PBEsol gives orthorhombic InGaTe2 (space group No. 23) (biaxial ε_∥ = +2.4%, (001) plane) a length of lattice vector a of 6.993 angstrom, a cell parameter along the b axis of 8.301 angstrom, a unit-cell parameter c of 8.005 angstrom, a mass per unit volume of 6.286 g/cm3, an average distance from each atom to its closest neighbor of 2.877 angstrom and a shortest bond length from In to its first coordination sphere of 2.822 angstrom.

r2SCAN+rVV10 gives VMoBr6 (space group P-31m) a density of electronic states g(E) within roughly 0.2 eV on either side of the Fermi level of 0.184 states/eV per atom, a spin polarization ratio near the Fermi energy of 87.58 % and a max. atomic spin moment m_s of 2.330 μ_B.

r²SCAN predicts that BiMnCo2O6 (space group Cmcm) has a max. atomic spin moment m_s of 2.670 μ_B.

PBE predicts that tetragonal NdCo2GaSn (space group No. 129) has a volume of 18 Å^3/atom.

PBE+D3(BJ) gives orthorhombic MgZnO2 (space group No. 31) (ε_[010] = +3%, uniaxial) (remark: doubtful) a m_h* (harmonic average over directions) of 0.927 m_0.

PBE predicts that cubic Cd4Te3Se (space group No. 215) ((111) in-plane biaxial strain of +1%, no out-of-plane cell relaxation) has an average distance from each atom to its closest neighbor of 2.790 angstrom, a shortest bond length from Se to its first coordination sphere of 2.740 angstrom and a distance from selenium to the furthest atom in its first coordination sphere of 2.746 angstrom.

PBEsol gives trigonal MgCd3Zn2Te6 (space group No. 156) (biaxial ε_∥ = +2%, (0001) plane) a strain perpendicular to the (0001) plane of -1.406 %.

SCAN predicts that CsNaSe (space group F-43m) has a CBM effective mass of 0.32 m_0.

PBEsol gives rhombohedral PbSnTe2 (space group No. 166) a volume of 32 Å^3/atom.

WC predicts that tetragonal Ti2Fe4SnC (space group No. 123) (remark: doubtful: it includes the strain energy of another functional's geometry) has a formation enthalpy of 0.2 eV per atom.

rigid-ion Morse (force field) predicts that thortveitite-type scandium disilicate (biaxial ε_∥ = +2%, (001) plane) has a strain energy E_s of 6.377 meV atom⁻¹ and a mean in-plane stress (negative in compression) of 4.254 GPa.

LDA predicts that cubic PbSrZr2O6 (space group No. 225) has a lowest zone-centre optic mode frequency (negative when imaginary) of -194.1 cm^-1, an orientationally averaged electronic relative permittivity ε_r,∞ of 5.783, a mean long-wavelength refractive index of 2.405 and a birefringence (n_e − n_o) of 0.000.

Stillinger-Weber (force field) predicts that orthorhombic Zn3SeTe2 (space group No. 44) has an isotropic shear modulus μ (Hill approximation) of 28.26 GPa, a VRH Young's modulus of 74.61 GPa, a VRH Poisson's ratio of 0.320, a longitudinal wave speed c_L in a polycrystal of 4.386 km/s, a S-wave velocity of the polycrystalline material of 2.257 km/s and an elastic Debye temperature θ_D of 252.5 K.

r²SCAN predicts that trigonal WNbS3Te (space group No. 156) (biaxial ε_∥ = +0.8%, (0001) plane) has a density of electronic states g(E) within roughly 0.2 eV on either side of the Fermi level of 0.810 states/eV per atom.

PET-MAD-S 1.6+D3(BJ) (machine-learned potential) predicts that tetragonal potassium tetrafluorogallate (space group No. 119) has an isotropic shear modulus μ (Hill approximation) of 16.30 GPa, a VRH Young's modulus of 41.54 GPa, an elastic stiffness c11 of 60.21 GPa, an elastic stiffness c12 of 21.45 GPa, an elastic stiffness c13 of 19.06 GPa and an elastic stiffness c33 of 41.07 GPa.

PBEsol predicts that ScInAl2N4 (space group I-4) has a lowest zone-centre optic mode frequency (negative when imaginary) of 185.3 cm^-1, an orientationally averaged electronic relative permittivity ε_r,∞ of 6.023, a mean long-wavelength refractive index of 2.454 and a birefringence (n_e − n_o) of -0.053.

rSCAN gives hexagonal palladium silicide (space group No. 194) (under 20 GPa) a density of electronic states g(E) within roughly 0.2 eV on either side of the Fermi level of 0.375 states/eV per atom.

RPBE gives trigonal Al4NbC4 (space group No. 164) a density of electronic states g(E) within roughly 0.4 eV on either side of the Fermi level of 0.138 states/eV per atom.

PBEsol gives TaVO5 (space group Pnma) (-1.2% biaxial strain in the (001) plane) a volume of 16 Å^3/atom. Experiment gives unstrained TaVO5 (Pnma) a volume of 16.19 Å³/atom (diffraction).

EAM (force field) predicts that orthorhombic Fe5Co3Ni2 (space group No. 65) (biaxial ε_∥ = -1%, (001) plane) has a volume of 11 Å^3/atom.

PBE gives monoclinic silver plumbite (space group No. 15) a length of lattice vector a of 8.798 angstrom, a cell parameter along the b axis of 9.129 angstrom, a unit-cell parameter c of 6.238 angstrom, a mass per unit volume of 8.094 g/cm3, an average distance from each atom to its closest neighbor of 2.140 angstrom and a conventional unit-cell parameter β of 131.8 deg. Experiment gives it b = 8.704 Å (crystal structure refinement, on the paper's own axes).

PBEsol predicts that cubic BYNO (space group No. 225) (ε_[111] = -4.5%, uniaxial) has a strain energy E_s of 17.79 meV atom⁻¹ and a σ (uniaxial, tension positive) of -8.669 GPa.

WC gives orthorhombic TiV2NbO8 (space group No. 35) a density of electronic states g(E) within roughly 0.4 eV on either side of the Fermi level of 0.379 states/eV per atom, a spin polarization ratio near the Fermi energy of 88.81 % and a max. atomic spin moment m_s of 1.092 μ_B.

LDA predicts that ZrTiO4 (space group Cmmm) (+1.5% uniaxial strain along [001]) has a strain energy E_s of 2.781 meV atom⁻¹ and a σ (uniaxial, tension positive) of 5.306 GPa.

PBE gives a 2D sheet of Bi2Te2Se (remark: doubtful) a conduction band minimum below the vacuum level of 4.4 eV.

PBEsol predicts that cubic PbTiO3 (space group Pm-3m) has a volume of 12 Å^3/atom. When PbTiO3 (P4mm) is measured, the volume is 12.67 Å³/atom (158 K, diffraction).

PBEsol predicts that a 2D sheet of tungsten telluride has a conduction band minimum below the vacuum level of 3.5 eV.

bond-order (force field) predicts that ZnTe (space group F-43m) (+2% biaxial strain in the (001) plane) has a strain energy E_s of 4.161 meV atom⁻¹ and a mean in-plane stress (negative in compression) of 1.156 GPa.

PBEsol predicts that cubic Tl3CeF6 (space group No. 225) (under 1 GPa) has a length of lattice vector a of 9.566 angstrom, a mass per unit volume of 6.580 g/cm3, an average distance from each atom to its closest neighbor of 2.485 angstrom, a shortest bond length from Ce to its first coordination sphere of 2.215 angstrom, a distance from cerium to the furthest atom in its first coordination sphere of 2.215 angstrom and a relative volume change of -2.862 %.

PBEsol predicts that orthorhombic titanium orthosilicate (space group No. 65) (same cell size and shape as GeSiO4) (remark: doubtful) has an orientationally averaged electronic relative permittivity ε_r,∞ of 5.606 and a mean long-wavelength refractive index of 2.368.

SCAN predicts that cubic double perovskite lead scandium niobate has a CBM effective mass of 0.28 m_0.

PET-OMat-S (machine-learned potential) gives orthorhombic zinc metasilicate (space group No. 72) (ε_[001] = +1.2%, uniaxial) a strain energy E_s of 1.074 meV atom⁻¹ and a σ (uniaxial, tension positive) of 2.037 GPa.